DFT results

| formula | symmetry | system | expt. | functional | remark | highest Γ-point phonon frequency [cm⁻¹] |
|---|---|---|---|---|---|---|
| Fe3RuN | C2 | - | - | PET-OMat-S (machine-learned potential) | without LO-TO splitting | 621 |
| tin diselenide (SnSe2) | - | 2D sheet | - | PET-OMAD-S (machine-learned potential) | without LO-TO splitting | 256 |
| alpha-platinum dioxide | P-3m1 | +3.6% biaxial strain parallel to (0001) | unstrained PtO2 (α, P-3m1): highest zone-centre phonon = 560 cm⁻¹ (Eg, highest of Raman-active modes only, Raman scattering) | DFT-LDA | without LO-TO splitting | 538 |
| NbTa2CN2 | Pm | - | - | MACE-MPA-0 (machine-learned potential) | without LO-TO splitting | 566 |
| Al3Pt2 | P-3m1 | -2.4% biaxial strain parallel to (0001) | - | r2SCAN meta-GGA | without LO-TO splitting | 362 |
| VNbMoSi6 | P2 | - | - | SevenNet-l3i5 (machine-learned potential) | without LO-TO splitting | 390 |
| Rh2LiAs | Fm-3m | at 3 GPa | - | DFT (PBEsol) | without LO-TO splitting | 451 |
| BeCdSSe | Pmm2 | - | - | r2SCAN meta-GGA | without LO-TO splitting | 510 |
| zinc blende aluminum phosphide | F-43m | +1% biaxial strain parallel to (111) | unstrained AlP (sphalerite, F-43m): zone-centre TO phonon = 439 cm⁻¹ (298 K) | DFT (PBEsol) | without LO-TO splitting | 429 |
| ordered In0.5Ga0.5P | P3m1 | - | In0.5Ga0.5P (alloy, F-43m): highest zone-centre phonon = 372 cm⁻¹ (infrared transmission) | CHGNet 0.3.0+D3(BJ) (machine-learned potential) | without LO-TO splitting | 308 |
| K2ZrWO6 | P4/mmm | - | - | DFT (PBE) | without LO-TO splitting | 793 |
| Cd2MgSSe2 | Imm2 | -3.6% biaxial strain parallel to (001) | - | PET-OMAD-S (machine-learned potential) | without LO-TO splitting | 336 |